Computed values

According to GGA-PBEsol, AgPd3Al3 (Imm2) has a longitudinal speed of sound in a polycrystal of 4.793 km/s, a transverse speed of sound in a polycrystal of 2.104 km/s and an elastic Debye temperature of 287.6 K.

At the r2SCAN+rVV10 level, WTiBaO6 (P312) (remark: doubtful) shows a mean electron mass of 2.32 m_e.

At the GGA-PBEsol level, W5Mo3 (C2) (constrained to the Nb3W5 lattice) shows a density of states within about 0.2 eV of the Fermi level of 0.539 states/eV per atom.

According to rVV10, SbS2 (C2/m) has a lowest optical phonon at the zone centre (negative if imaginary) of 33.87 cm⁻¹.

According to GGA-PBEsol, MgZrN2 (R-3m) has a highest zone-centre vibration of the computed cell of 626.3 cm⁻¹.

According to GGA-PBEsol, Ir5Ta (Cmmm) has an energy of formation of -0.41 eV/atom.

According to GGA-PBEsol, SrFe2O6 (P-31m) (remark: not the ground state) has a lowest optical phonon at the zone centre (negative if imaginary) of 90.87 cm⁻¹.

According to HISS, Ga2ScLa (P4/mmm) has a density of states within about 0.2 eV of the Fermi level of 0.437 states/eV per atom, a mean Fermi velocity of 5.300 10⁵ m/s, a shear modulus (Hill average) of 41.74 GPa, a Young's modulus (Hill average) of 104.3 GPa, an elastic constant C11 of 93.69 GPa and an elastic constant C12 of 60.38 GPa.

As measured, unstrained VPt2 (Immm) has a volume of 14.39 Å³/atom (diffraction). According to HSE06, MoPt2-type VPt2 (Immm) (-1% biaxial strain in the (001) plane) has a volume of 14.1 Å³/atom.

At the MS1 level, In2AlBi3 (Cm) shows a volume of 28.1 Å³/atom.

At the HSE06 level, vacancy-ordered double perovskite Rb2TeBr6 shows an energy of formation of -1.16 eV/atom.

At the r²SCAN level, Cs2NaZnF6 (Fm-3m) (remark: without LO-TO splitting) shows a top optical phonon of 408 cm-1.

At the r2SCAN+D3(BJ)-ATM level, PdLi2F3Cl (Amm2) shows a calculated smallest direct gap of 0.580 eV.

According to r²SCAN, Pt2Hf3 (C2/m) has a volume of 21.1 Å³/atom.

At the HSE06 level, Zn5Au (P-62m) ((0001) plane strained biaxially by -1.5%, remaining dimensions unchanged) shows a density of states within about 0.2 eV of the Fermi level of 0.146 states/eV per atom, an energy relative to the unstrained cell of 4.525 meV/atom and a mean in-plane stress, positive in tension of -3.330 GPa.

At the PET-OMat-S (machine-learned potential) level, Al5ScN6 (P-4m2) (remark: without LO-TO splitting) shows a top optical phonon of 805 cm-1.

At the PET-OMAD-S+D3(BJ) (machine-learned potential) level, Bi4CaSrO8 (Cm) shows a lowest optical phonon at the zone centre (negative if imaginary) of 37.04 cm⁻¹.

According to optB86b-vdW, Sb2S2Te (R-3m) ((0001) plane strained biaxially by -1.5%) has a volume of 26.5 Å³/atom.

At the MACE-MPA-0 (machine-learned potential) level, InCa2SbO6 (C2/m) ((100) plane strained biaxially by -0.8%) shows a volume of 13.0 Å³/atom.

According to GGA-PBEsol, WZr3O8 (P1) has a density of states within about 0.4 eV of the Fermi level of 0.377 states/eV per atom.

In experiments on PtTi3 (Pm-3n), the volume is 15.91 Å³/atom (diffraction). According to GGA-PBEsol, PtTi3 (P63/mmc) has a volume of 15.7 Å³/atom.

At the r2SCAN+D3(BJ)-ATM level, YLa2C3O9F3 (Amm2) (remark: doubtful: the cell and its end members may not have kept one structure) shows an energy of mixing from LaCO3F and YCO3F in the P-62m structure of 7.203 meV/atom.

Experiment gives PbSbO2Br (alloy, I4/mmm) a band gap of 2.67 eV (UV/Vis diffuse reflectance). At the TASK level, PbSbO2Br (I4mm) shows a calculated band gap of 2.47 eV.

As measured, Al0.5In0.5N (alloy, wurtzite, P63mc) has an optical gap of 2.56 eV (film, sputtered on sapphire, degenerate n-type 10^20-10^21 cm-3, Burstein-Moss shifted). At the evGW0@r2SCAN level, AlInN2 (P3m1) ((11-20) plane strained biaxially by -1%) shows a calculated smallest direct gap of 2.232 eV.

Measurements on Ti3Sr4O10 (I4/mmm) find an electronic permittivity of 4.7 (powder, infrared reflectivity fit). At the GGA-PBEsol level, Ruddlesden–Popper Ti3Sr4O10 shows a mean electronic relative permittivity of 5.658, a long-wavelength refractive index (mean over directions) of 2.379 and a birefringence (extraordinary less ordinary index) of -0.049.

At the MACE-MPA-0 (machine-learned potential) level, Au4PtNi3 (R-3m) shows a volume of 15.3 Å³/atom.

At the RPA@r2SCAN level, Pt2B (Fm-3m) shows an energy relative to the Pnnm structure of 70.33 meV/atom.

At the MACE-MPA-0 (machine-learned potential) level, MnHg5Se2Te4 (P3m1) (remark: not the ground state) shows an elastic constant C44 of 12.24 GPa, a Poisson's ratio (Hill average) of 0.341, a longitudinal speed of sound in a polycrystal of 2.901 km/s, a transverse speed of sound in a polycrystal of 1.425 km/s and an elastic Debye temperature of 146.5 K.

At the HSE06 level, RuAgGaAl (F-43m) (remark: without LO-TO splitting) shows a top optical phonon of 258 cm-1.

At the r²SCAN level, TiAs (P-6m2) shows a volume of 17.6 Å³/atom.

According to HSE06, Sn2As2Te5 (P-3m1) (-2% biaxial strain in the (0001) plane) has a calculated band gap of 0.27 eV.

According to GGA-PBEsol, InGa2P2Bi (Cm) has a calculated band gap of 0.00 eV.